When hexagonal SnSiO$_4$ in P$\bar{6}$m2 is calculated with r²SCAN, the atomic volume is 22.2 Å3/atom. We ran PBEsol+U on hexagonal BaSrMn$_2$O$_6$ in P$\bar{6}$m2 (spin-paired calculation) (remark: doubtful: it includes the strain energy of another functional's geometry) and found that its energy referenced to the solution from a ferromagnetic initial guess is 2145 meV per Mn atom. When rhombohedral InGa$_2$AlSe$_6$ in R3 (uniaxially strained by -3% along [0001]) is calculated with LDA, the total energy per atom referenced to zero strain is 6.111 meV/atom and the σ$_{uniaxial}$ (tensile > 0) is -2.932 GPa. We ran PET-OMAD-S (machine-learned potential) on B19 WIr in Pmma ([001], [010] shear strain component = +1.12%) and found that its total energy per atom referenced to zero strain is 0.833 meV/atom and its shear stress is 1.559 GPa. We ran r²SCAN on rhombohedral YOF in R-3m (started as R-3m) and found that its ΔH$_f$ is -4.26 eV atom⁻¹. When YOF (R-3m) is measured, the formation enthalpy is -1235 kJ/mol (powder, 298 K, oxide melt drop solution calorimetry). We ran r2SCAN+D3(BJ) on rhombohedral SbBiSe$_2$Te in R3m and found that its ΔH$_f$ is -0.29 eV atom⁻¹. We ran PBE on LiNi2Sn in Fm-3m (on the lattice of MnNi2Sn) and found that its K$_0$ is 98 GPa. When cubic BaSrTiSnO$_6$ in F$\bar{4}$3m (under biaxial strain of -1.5% in the (001) plane) is calculated with rigid-ion Morse (force field), the atomic volume is 12.9 Å3/atom. When Li2NbAsO6 in R3 is calculated with SevenNet-0 (machine-learned potential), the K$_0$ is 72 GPa. We ran r²SCAN on B1 carborundum (under biaxial strain of +1% in the (001) plane) and found that its density of states within about 0.2 eV of the Fermi energy is 0.136 states/eV per atom. When monoclinic PbCdSn$_2$S$_4$ in C2/m (under biaxial strain of -1.5% in the (100) plane) is calculated with LDA, the total energy per atom referenced to zero strain is 2.815 meV/atom and the direction-averaged in-plane stress σ$_{ip}$ (positive for tension) is -1.335 GPa. We ran r²SCAN on CsCl-type caesium auride in Pm$\bar{3}$m (+2% strain along [110], no Poisson relaxation) and found that its calculated E$_{gap}$ is 1.52 eV. In experiments on unstrained CsAu (Pm-3m), the optical gap is 2.5 eV (strong excitonic absorption threshold, weaker absorption at lower energies, optical absorption). When trigonal bismuth disulfide in P$\bar{3}$m1 is calculated with r2SCAN+D4 (remark: doubtful: it relaxed to a cell whose proportions differ from the given one's by over 8%), the atomic volume is 24.5 Å3/atom. We ran HSE06@PBE on monoclinic CaHBO$_3$ in P2$_1$/c (under biaxial strain of -2% in the (001) plane) and found that its calculated E$_{gap}$ is 6.75 eV. When tetragonal MgScS$_2$I in I$\bar{4}$m2 (under biaxial strain of +0.75% in the (001) plane) is calculated with PET-MAD-S 1.6 (machine-learned potential), the total energy per atom referenced to zero strain is 0.549 meV/atom and the direction-averaged in-plane stress σ$_{ip}$ (positive for tension) is 0.328 GPa. When tetragonal BST 50/50 in I4mm ([001], [100] shear strain component = +3%) is calculated with PBE, the average distance from each atom to its closest neighbor is 2.041 angstrom, the minimum distance from Sr to its nearest neighbors is 2.677 angstrom and the first-shell Sr bond distance (max.) is 3.083 angstrom.